Calculated properties

With PBEsol, we obtain for tetragonal NbRu5Al4 (space group P4/mmm) a mean atomic volume of 14 Å³/atom.
Calculations on S-site P (P_{S}) (site 2 of 3) in monoclinic Cr5S8 (space group C2/m) (substituted fraction x = 1/16) with r2SCAN+rVV10 (remark: not the ground state) yield an average DOS within approximately ±0.4 eV of the Fermi level of 0.251 states/eV per atom, a spin polarization P close to the Fermi level of 88.06 %, a total spin moment ms of the cell of 27 μ_B and a max. atomic spin moment ms of 2.953 μ_B.
With r2SCAN, we obtain for hexagonal EuHg3 (0001) (space group P63/mmc) (film thickness 5.0 Å) (remark: not the ground state) a WF of 3.5 eV.
With PBEsol, we obtain for monoclinic Ca3Ir2B (100) (space group C2/c) (film thickness 4.5 Å) an average DOS within approximately ±0.2 eV of the Fermi level of 0.451 states/eV per atom.
Calculations on Cu-site Hg (Hg_{Cu}) in monoclinic Cu2ZnSiSe3Te (space group Cm) (substituted fraction x = 1/8) with SevenNet-l3i5 (machine-learned potential) yield a substitution energy E_sub of 0.5 eV.
Calculations on Cs3AgO (space group P63/mmc) with vdW-DF-cx (remark: doubtful) yield a direction-averaged hole mass mh (harmonic mean) of 7.833 m_e.
With r2SCAN, we obtain for Zn-site Hg (Hg_{Zn}) in tetragonal ordered Mg0.5Zn0.5Rh2Ga (space group P4/mmm) (substituted fraction x = 1/4) an average DOS within approximately ±0.4 eV of the Fermi level of 0.299 states/eV per atom.
With HSE06, we obtain for Ga-site Pt (Pt_{Ga}) in wolframite-type GaTaO4 (25% Pt substitution) a length of lattice vector a of 4.604 Å, a lattice constant b of 5.657 Å, a cell parameter along the c axis of 5.004 Å, an avg. dopant–NN distance (6 neighbors) of 2.082 Å and a per-atom volume change ΔV/V0 of 2.521 %.
With PBEsol, we obtain for monoclinic Fe2SN3 (space group Pm) a νH of 0.213, a longitudinal sound velocity vl (polycrystalline) of 8.755 km s⁻¹, a polycrystalline transverse sound velocity of 5.284 km s⁻¹ and a Debye temperature ΘD from the average sound velocity of 846.5 K.
Calculations on a two-dimensional crystal of monoclinic GaS (space group C2/m) (layer number N = 1) with MS1 yield an ionization energy of 6.1 eV. As measured, GaS (P63/mmc) has an ionisation energy of 6.5 eV (ultraviolet photoemission in ultrahigh vacuum).
Calculations on a neutral Mg interstitial in Mg2RhBiO6 (space group R3) (40-atom cell) with PBEsol yield an average DOS within approximately ±0.4 eV of the Fermi level of 0.298 states/eV per atom.
Calculations on a (100) film of Rh3Sn4 (about 12 Å thick, with Co for the outermost Rh) with HSE06 yield a magnetization M of 0.2 μ_B/atom.
With r2SCAN+D3(BJ), we obtain for monoclinic HfZr2Se3Te3 (space group Cm) a length of lattice vector a of 14.63 Å, a lattice constant b of 3.864 Å, a cell parameter along the c axis of 9.526 Å, a ρ_calc of 6.356 g/cc, an average nearest-neighbour interatomic distance of 2.742 Å and a β angle of the conventional unit cell of 107.9 °.
With HISS, we obtain for Se-site Bi (Bi_{Se}) in rhombohedral CuGePSe (space group R3m) (substituted fraction x = 1/13) an average DOS within approximately ±0.4 eV of the Fermi level of 0.151 states/eV per atom.
Calculations on a neutral vacant Gd site (Va_{Gd}) in hexagonal CsGdS2 (space group P63/mmc) (32-site supercell) with HSE06 (remark: doubtful: the run may have ended in a false, metastable or unconverged electronic or spin state) yield a total spin moment ms of the cell of 46 μ_B.
Calculations on monoclinic MgAg2Zn6 (space group C2/m) with HSE06 (remark: doubtful: it includes the strain energy of another functional's geometry) yield a ΔEf of 0.0 eV atom⁻¹.